First-principles data

According to HSE06, Ga substituting for In (site 3 of 3) in Sc3In5 [Cmmm] (1 in 20) has a substitution energy of -0.02 eV.
At the HSE06 level, a (001) film of AlY₃Se₂ (thickness ≈ 13 Å, indices referred to the ordered cell, Lu substituted for the outermost Y) shows a calculated band-gap energy of 0.00 eV.
According to HSE06, a neutral gallium vacancy (V_Ga) (site 2 of 3) in Ga₃As₂Sb [P4̄m2] (24-atom host supercell) has a calculated electronic gap between occupied and empty levels of 0.000 eV.
At the SCAN+rVV10 level, Ag substituting for Mn in rock-salt MnN [Fm-3m] (1 in 16) (remark: not the ground state; doubtful: it includes the strain energy of another functional's geometry) shows a substitution energy of 3.93 eV.
According to HSE06, the (100) face of HgCu₂SiS₄ [I4̄2m] (thickness t = 8.1 Å) has a calculated band-gap energy of 0.00 eV.
As measured, NbC (Fm-3m) has a volume of 11.16 Å³/atom (diffraction). According to MS-B86bl, rock-salt NbC [Fm-3m] has a mean atomic volume of 11.2 Å^3/atom.
According to HSE06, zinc substituting for titanium (Zn_Ti) in AlTi₂C MAX phase (sublattice concentration 1/16) has a substitution energy of 3.46 eV.
According to r2SCAN, the (100) face of Fe₅O₈ [C2/m] (thickness t = 4.8 Å) has an average distance from each atom to its closest neighbor of 1.828 Å, a z_max − z_min of the slab's atomic positions of 2.638 Å and a minimum interatomic distance of 1.805 Å.
At the r²SCAN+rVV10 level, As substituting for S (site 1 of 3) in In2S3 [I41/amd] (1 in 24) shows a substitution energy of 2.50 eV.
At the r²SCAN+D3(BJ)-ATM level, the (001) face of Cu₂ScSi [Cmcm] (thickness t = 6.3 Å) (remark: doubtful: it includes the strain energy of another functional's geometry) shows an E_surf of 2.06 J/m2.
At the HSE06 level, the (110) face of AlGaNAs [P222₁] (thickness t = 3.6 Å) shows an ionization potential (IP) of 6.04 eV.
According to PBEsol, a neutral arsenic-on-palladium antisite defect (As_Pd) in Pd₆Ba₂GeAs [R3̄m] (30-atom host supercell) has an average outward breathing displacement of the defect's nearest neighbours of 0.034 Å and a maximum host-atom displacement of 0.230 Å.